{"formula": "Al2B4N3As3", "sg": "Amm2", "xc": "rev-vdW-DF2", "calculated bandgap [eV]": 0.46}
{"formula": "Ta3ZrC4", "sg": "Cmmm", "xc": "MS2", "calculated bandgap [eV]": 0.00}
{"formula": "BN", "sg": "P63/mmc", "case": "-1% biaxial strain in the (0001) plane", "measured": "unstrained BN (hexagonal, P63/mmc): band gap 5.8 eV (direct)", "xc": "HSE06@PBE", "calculated bandgap [eV]": 4.97}
{"formula": "ReSTe", "sg": "R3m", "measured": "ReSTe (F-43m): volume 21.11 Å³/atom (296 K, diffraction)", "xc": "r2SCAN+D3(BJ)", "mean atomic volume [Å³/atom]": 20.6}
{"formula": "cubic perovskite KFeF3", "measured": "volume 13.98 Å³/atom (diffraction)", "xc": "PBEsol+U", "remark": "not the ground state", "mean atomic volume [Å³/atom]": 14.0}
{"formula": "BaSrHfPbO6", "sg": "Pmmm", "case": "on the lattice of BaSrHfTiO6", "xc": "PBE", "remark": "without LO-TO splitting", "highest Γ-point phonon frequency [1/cm]": 891}
{"formula": "Cu12Sn3Sb", "sg": "Pmm2", "case": "biaxial ε_∥ = -0.75%, (001) plane", "xc": "PBE", "calculated bandgap [eV]": 0.00}
{"formula": "ordered Zr0.5Ti0.5O2", "sg": "I-4m2", "case": "uniaxial strain ∥ [001]: -1.5%", "xc": "PBE", "remark": "doubtful", "directionally averaged hole effective mass (harmonic mean) [m_e]": 2.574}
{"formula": "TiPt3Si4", "sg": "Pm", "case": "3 GPa", "xc": "PBE", "longest Pt bond length in the first coordination shell [Å]": 3.043, "ΔV/V [%]": -1.862}
{"formula": "Ti", "sg": "Im-3m", "case": "at 2 GPa", "measured": "Ti (Im-3m) at ambient pressure: volume 17.68 Å³/atom (298 K, diffraction)", "xc": "MACE-MPA-0 (machine-learned potential)", "mean atomic volume [Å³/atom]": 16.6}
{"formula": "alpha-CoSO4", "case": "4.5 GPa", "measured": "CoSO4 (Pnma) at ambient pressure: volume 11.45 Å³/atom (diffraction)", "xc": "PBEsol+U", "mean atomic volume [Å³/atom]": 10.4}
{"formula": "Si", "sg": "Pm-3m", "case": "at 10 GPa", "measured": "Si (Fd-3m) at ambient pressure: volume 20.02 Å³/atom (300 K, diffraction)", "xc": "LAK", "mean atomic volume [Å³/atom]": 14.7}
{"formula": "β-NiZn", "sg": "Pm-3m", "xc": "PBE", "formation energy [eV/atom]": -0.24}
{"formula": "ordered GaP0.4As0.4Sb0.2", "sg": "Imm2", "xc": "GFN1-xTB (tight binding)", "Hill-averaged shear modulus G_H [GPa]": 29.41, "E_Hill [GPa]": 76.04, "Voigt-Reuss-Hill Poisson ratio ν_VRH": 0.293, "empirical Vickers hardness estimate [GPa]": 4.441, "polycrystalline P-wave velocity [km s⁻¹]": 4.641, "polycrystalline shear wave velocity [km s⁻¹]": 2.512}
{"formula": "LuCuNBr", "sg": "P3m1", "case": "cell parameters taken from LuCuNI", "xc": "PBEsol", "calculated minimum direct band gap [eV]": 1.855}
{"formula": "rhombohedral Bi2Se3", "measured": "band gap 0.3 eV (rhombohedral, single crystal)", "xc": "revPBE+D3(BJ)", "calculated minimum direct band gap [eV]": 0.211}
{"formula": "Mo3FeN4", "sg": "P2/m", "xc": "MACE-MPA-0 (machine-learned potential)", "remark": "without LO-TO splitting", "highest Γ-point phonon frequency [1/cm]": 632}
{"formula": "NaMg4LaAs4", "sg": "P2/m", "xc": "BLYP+D3", "electron band mass [m_e]": 0.41}
{"formula": "ordered WTiSi1.5Ge0.5", "sg": "Pm", "xc": "PET-OMat-S (machine-learned potential)", "formation energy [eV/atom]": -0.23}
{"formula": "PbCdS2", "sg": "P3m1", "case": "3 GPa", "xc": "PBE0", "calculated minimum direct band gap [eV]": 3.126}
{"formula": "TiNi2AuZn2", "sg": "P4mm", "case": "biaxial ε_∥ = -1.6%, (100) plane", "xc": "PBE", "near-Fermi-level density of states (DOS, window half-width ≈ 0.2 eV) [states/eV per atom]": 0.722, "⟨σ_∥⟩ (tension positive) [GPa]": -0.847}
{"formula": "ordered In0.5Ga0.5Se", "case": "nanosheet, uniaxial strain ε_yy = -0.8%, y in-plane and ⊥ shortest lattice vector", "xc": "PET-OMat-S (machine-learned potential)", "remark": "without LO-TO splitting", "highest Γ-point phonon frequency [1/cm]": 254}
{"formula": "ZrTiS4", "sg": "Pmmn", "xc": "AM05", "remark": "doubtful: it includes the strain energy of another functional's geometry", "formation energy [eV/atom]": -1.24}
{"formula": "hexagonal diamond Sn", "sg": "P63/mmc", "measured": "Sn (I41/amd): volume 27.06 Å³/atom (298 K, diffraction)", "xc": "PBEsol", "mean atomic volume [Å³/atom]": 35.0}
{"formula": "SnZnTe2", "case": "sheet, -1.5% biaxial strain in its plane", "xc": "PBE", "directionally averaged hole effective mass (harmonic mean) [m_e]": 0.187, "ΔE vs. the undeformed cell [meV atom⁻¹]": 3.542, "mean normal membrane stress (tension positive) [N/m]": -0.946}
{"formula": "CoNiGeSi", "sg": "P21", "xc": "PBEsol", "a-axis length [Å]": 4.513, "b-axis length [Å]": 4.498, "c-axis lattice parameter [Å]": 4.525, "density ρ [g cm⁻³]": 7.894, "average nearest-neighbor distance [Å]": 2.347, "β angle of the conventional unit cell [deg]": 90.44}
{"formula": "ScNbIr6B", "sg": "F-43m", "xc": "PBE", "mean atomic volume [Å³/atom]": 14.4}
{"formula": "ZrMoS5", "sg": "I4mm", "xc": "GFN1-xTB (tight binding)", "mean atomic volume [Å³/atom]": 34.1}
{"formula": "PbZrNAs", "sg": "P3m1", "case": "2 GPa", "xc": "LDA", "near-Fermi-level density of states (DOS, window half-width ≈ 0.2 eV) [states/eV per atom]": 0.403, "mean magnitude of the group velocity on the Fermi surface [10⁵ m/s]": 7.194}
{"formula": "ordered Sn0.25Ge0.5Si0.25O2", "sg": "C2/m", "case": "uniaxial strain ∥ [001]: -0.5%", "xc": "HSE06@PBE", "calculated minimum direct band gap [eV]": 3.729}
{"formula": "Cs4HfSnI12", "sg": "R-3m", "xc": "PBEsol", "remark": "doubtful: it includes the strain energy of another functional's geometry", "formation energy [eV/atom]": -1.30}
{"formula": "InGaScAlO6", "sg": "R3", "case": "+3% uniaxial strain along [0001], other dimensions held", "xc": "PBE", "remark": "doubtful", "directionally averaged hole effective mass (harmonic mean) [m_e]": 1.950}